W3Al (Pm-3n) by PBE => electronic DOS in a window of about ±0.2 eV centered on the Fermi energy 0.408 states/eV per atom
TiSiC2 (P3m1), +1% biaxial strain in the (0001) plane by PBE => frequency of the lowest Γ-point optical mode (negative values denote imaginary frequencies) 202.4 cm⁻¹
trigonal Zn2SSe (P3m1), under 1 GPa by PBE => calculated direct band gap 1.384 eV
monoclinic Al2GeSiO7 (Cm), +1% equibiaxial strain in (001) by rigid-ion Morse (force field) => V/N 10 Å^3/atom
rhombohedral Li2NbVF6 (lithium niobium vanadium fluoride) (R3), +2.25% shear, axes [0001] and [11-20] by PBEsol (remark: doubtful) => calculated direct band gap 0.501 eV
monoclinic HfSi2O6 (C2), (001) biaxial strain, ε_∥ = +1.6%, ε_⊥ = 0 by PBE => calculated bandgap 5.0 eV
orthorhombic Ge9Sn (Imm2) by PBE => V/N 25 Å^3/atom
rhombohedral MgCdSe2 (magnesium cadmium selenide) (R3m) by PBE => V/N 28 Å^3/atom
orthorhombic CoCu3 intermetallic (Pmmm), +1% equibiaxial strain in (001) by PBEsol => cell length a 2.479 angstrom, cell length b 3.635 angstrom, unit-cell edge length c 4.995 angstrom, density ρ 9.208 g/cm³, average nearest-neighbor distance 2.471 angstrom, shortest Cu–neighbor distance in the first coordination shell 2.464 angstrom
cubic MgGd4Pt intermetallic (F-43m) by PBE+U => total magnetic moment per atom 5.1 μ_B/atom
Ge3SiO8 (C2), +3% uniaxial strain along [100] by PBE => calculated bandgap 3.6 eV
monoclinic Mg3CdCo2Te6 (magnesium cadmium cobalt telluride) (Pm) by SevenNet-l3i5 (machine-learned potential) => Hill-averaged shear modulus G_H 8.58 GPa, VRH Young's modulus 23.71 GPa, Poisson's ratio (Hill) 0.382, longitudinal sound velocity v_l (polycrystalline) 3.047 km/s, polycrystalline transverse sound velocity 1.331 km/s, Debye temperature from elastic constants 143.2 K
trigonal NiSn2Sb2 (nickel tin antimonide) (P-3m1), under 2 GPa by PBEsol => electronic DOS in a window of about ±0.2 eV centered on the Fermi energy 0.616 states/eV per atom
orthorhombic Fe3Si3P (Pnma) by PBE => heat of formation -0.4 eV atom⁻¹
cubic CaSi2 (calcium silicide) (P4_332) by PET-OMat-S (machine-learned potential) => V/N 22 Å^3/atom [experiment: CaSi2 (P-3m1): volume 22.25 Å³/atom (diffraction)]
HgCd2S3 (P63mc), on the lattice of HgZn2S3 by PBE0@PBE => calculated direct band gap 2.294 eV
trigonal VSnS2Se2 (P3m1) by PBE+D3(BJ) => electronic DOS in a window of about ±0.2 eV centered on the Fermi energy 0.389 states/eV per atom, spin polarization around the Fermi energy 75.02 %, largest single-site spin moment (m_max) 1.167 μB
monoclinic Sn2SiGe3 (Cm), +1.5% strain applied along the [010] axis by r2SCAN => cell length a 15.61 angstrom, cell length b 4.232 angstrom, unit-cell edge length c 9.944 angstrom, density ρ 5.090 g/cm³, average nearest-neighbor distance 2.507 angstrom, shortest Ge–neighbor distance in the first coordination shell 2.387 angstrom
monoclinic Ag2CO3 by r2SCAN => V/N 13 Å^3/atom [experiment: volume 12.57 Å³/atom (diffraction)]
rhombohedral MgZnSn2O6 (magnesium zinc tin oxide) (R3) by rigid-ion Morse (force field) => V/N 11 Å^3/atom
tetragonal Pb2ZrTiO6 (lead zirconium titanium oxide) (I4mm), -0.8% equibiaxial strain in (001) by PBEsol (remark: doubtful) => average electron effective mass 0.82 mₑ
Co5NiSi3 (Amm2) by PBEsol => electronic DOS in a window of about ±0.2 eV centered on the Fermi energy 0.918 states/eV per atom, spin polarization around the Fermi energy -43.50 %, largest single-site spin moment (m_max) 0.941 μB
trigonal LaNdO3 (lanthanum neodymium oxide) (P3m1) by PBEsol0 => largest single-site spin moment (m_max) 2.821 μB
CaCu5-type SrCu5 (P6/mmm), +4.5% biaxial strain in the (0001) plane, other dimensions held by PET-OMat-S (machine-learned potential) => strain energy 30.15 meV per atom, mean in-plane stress (negative in compression) 6.060 GPa
ScInN2 (C2/m) by PBE => V/N 12 Å^3/atom
4H-Ge (P6_3/mmc), -3% equibiaxial strain in (0001) by GFN1-xTB (tight binding) (remark: without LO-TO splitting) => highest Γ-point phonon frequency 251 cm⁻¹ [experiment: unstrained Ge (diamond cubic, Fd-3m): highest zone-centre phonon 300.5 cm⁻¹ (300 K, micro-Raman spectroscopy)]
tetragonal LiAg2Al intermetallic (P4/mmm), +0.5% equibiaxial strain in (001) by PBE => calculated bandgap 0.0 eV
tetragonal Mn2Ni intermetallic (I4/mmm) by PET-OMat-S (machine-learned potential) (remark: not the ground state) => heat of formation 0.0 eV atom⁻¹
rhombohedral Pb2ZrHfO6 (lead zirconium hafnium oxide) (R3m), +1.6% strain applied along the [0001] axis by PBE => strain energy 1.556 meV per atom, uniaxial stress σ (positive in tension) 2.326 GPa
trigonal SrSn2Sb2 (strontium tin antimonide) (P-3m1), same cell size and shape as SrZn2Sb2 by optB88-vdW => calculated bandgap 0.0 eV
half-Heusler LiMgP (F-43m) by PBEsol => frequency of the lowest Γ-point optical mode (negative values denote imaginary frequencies) 307.2 cm⁻¹, average electronic part of the relative permittivity 7.017, orientationally averaged refractive index in the long-wavelength limit 2.649, birefringence (n_e − n_o) 0.000
trigonal LaYAl2O6 (lanthanum yttrium aluminum oxide) (P-3m1) by MACE-MPA-0 (machine-learned potential) => bulk modulus B 148 GPa